Q: What does PET-OMAD-S (machine-learned potential) give for orthorhombic Ir3Pt (No. 65) ([100] axis strained uniaxially by +1.6%)?
A: The volume is 14.4 Å³/atom.

Q: What does DFT (PBEsol) give for PbBiFeTiO6 (Imm2)?
A: The volume is 13.1 Å³/atom.

Q: What does CHGNet 0.3.0 (machine-learned potential) give for orthorhombic CoNi3Si8 (No. 65) ([001] axis strained uniaxially by -2%)?
A: The volume is 13.1 Å³/atom.

Q: What does MACE-MPA-0 (machine-learned potential) give for cubic RhSb3 (No. 204) ((001) biaxial strain, ε = -2.4%)?
A: The volume is 24.8 Å³/atom.
Measurements on unstrained RhSb3 (Im-3) find a volume of 24.59 Å³/atom (diffraction).

Q: What does DFT-LDA give for trigonal RuRhCo2 (No. 156) ((0001) biaxial strain, ε = -0.75%)?
A: The volume is 11.7 Å³/atom.

Task: estimate the PET-OMAD-S (machine-learned potential) result for hexagonal AuCd (No. 194).
Answer: volume 21.6 Å³/atom
In the lab, AuCd (Pm-3m) shows a volume of 18.30 Å³/atom (diffraction).

Q: What does DFT (PBEsol) give for cubic BaIn (No. 221)?
A: The volume is 36.9 Å³/atom.

Q: What does DFT (PBE) give for monoclinic ordered Sn0.4Si0.6C (No. 8) ([010] axis strained uniaxially by +1.2%)?
A: The volume is 12.7 Å³/atom.

Task: estimate the RPBE result for trigonal YGaN2 (No. 156) (3 GPa).
Answer: volume 15.1 Å³/atom

Q: What does PBE+U give for MgZnMnO4 (Imma)?
A: The volume is 10.7 Å³/atom.

Q: What does MACE-MPA-0 (machine-learned potential) give for rhombohedral ZnSnN2 (No. 160)?
A: The volume is 14.1 Å³/atom.

Task: estimate the MACE-MPA-0 (machine-learned potential) result for orthorhombic PtGe ((001) biaxial strain, ε = -2.4%).
Answer: volume 16.5 Å³/atom
In experiments on unstrained PtGe (Pnma), the volume is 16.08 Å³/atom (diffraction).

Q: What does PET-MAD-S 1.6 (machine-learned potential) give for RbKAs2F12 (P-1)?
A: The volume is 14.4 Å³/atom.

Q: What does GFN1-xTB (tight binding) give for tetragonal ordered In0.6Ga0.4P (No. 119) ([100] axis strained uniaxially by +2.4%)?
A: The volume is 24.8 Å³/atom.

Q: What does MACE-MPA-0 (machine-learned potential) give for monoclinic ordered In0.5Al0.5Sb (No. 8) ([010] axis strained uniaxially by +2%)?
A: The volume is 26.4 Å³/atom.

Q: What does PET-OMat-S (machine-learned potential) give for hexagonal ScV2N2Br (No. 187)?
A: The volume is 13.3 Å³/atom.

Task: estimate the AM05 result for tetragonal LaAlGe (No. 109).
Answer: volume 22.9 Å³/atom
Experiment gives it a volume of 23.23 Å³/atom (diffraction).

Task: estimate the SevenNet-l3i5 (machine-learned potential) result for BaTiV2O8 (I-4m2) (at 1.5 GPa).
Answer: volume 14.0 Å³/atom

Task: estimate the DFT (PBE) result for orthorhombic NbWO4 (No. 65) ((001) biaxial strain, ε = -0.8%).
Answer: volume 11.5 Å³/atom

Task: estimate the PBE+U result for trigonal Sr5Cr5O14 (No. 164).
Answer: volume 13.6 Å³/atom

Task: estimate the CHGNet 0.3.0 (machine-learned potential) result for BaSrHf2O6 (P4/mmm).
Answer: volume 14.6 Å³/atom

Task: estimate the PBE+U result for orthorhombic Gd3Ag2P4 (No. 58).
Answer: volume 21.9 Å³/atom

Task: estimate the RPBE result for monoclinic ordered Sr0.5Ca0.5Al2Si2 (No. 10) ((001) biaxial strain, ε = -2%).
Answer: volume 21.7 Å³/atom

Task: estimate the DFT (PBEsol) result for monoclinic Sn3GeSi8 (No. 8) ([010] axis strained uniaxially by -2%).
Answer: volume 23.2 Å³/atom

Q: What does PET-MAD-S 1.6 (machine-learned potential) give for monoclinic TiSn2Si3O12 (No. 3) ((100) biaxial strain, ε = +2%)?
A: The volume is 15.7 Å³/atom.

Q: What does vdW-DF give for In3Ga3As4Sb2 (Cm)?
A: The volume is 30.6 Å³/atom.

Q: What does rev-vdW-DF2 give for rhombohedral GeSb2Se2Te2 (No. 160)?
A: The volume is 28.5 Å³/atom.

Q: What does GFN1-xTB (tight binding) give for HfSi2N4 (Pm) (-3% uniaxial strain along [010])?
A: The volume is 12.4 Å³/atom.

Q: What does DFT (PBEsol) give for beta-NaS (P63/mmc) (+3% biaxial strain in the (11-20) plane)?
A: The volume is 22.5 Å³/atom.
In experiments on unstrained NaS (R-3m), the volume is 26.23 Å³/atom (diffraction).

Task: estimate the DFT (PBEsol) result for Li2SrNb2Se7 (I4/mmm).
Answer: volume 22.4 Å³/atom

Task: estimate the DFT (PBEsol) result for monoclinic CuHgZnO3 (No. 8) (8 GPa).
Answer: volume 10.8 Å³/atom

Q: What does PBE+U give for monoclinic Li4Mn3GaO8 (No. 5)?
A: The volume is 9.5 Å³/atom.